DFT results

* monoclinic CaLaAlSiN<sub>4</sub> in P2<sub>1</sub>, no. 4: PBEsol ΔSCF, scaled to measurement predicted lowest Ce³⁺ 4f → 5d excitation energy 3.05 eV
* tetragonal IrHgIn<sub>2</sub> in P4<sub>2</sub>/mnm, no. 136: r²SCAN+rVV10 bulk modulus 106 GPa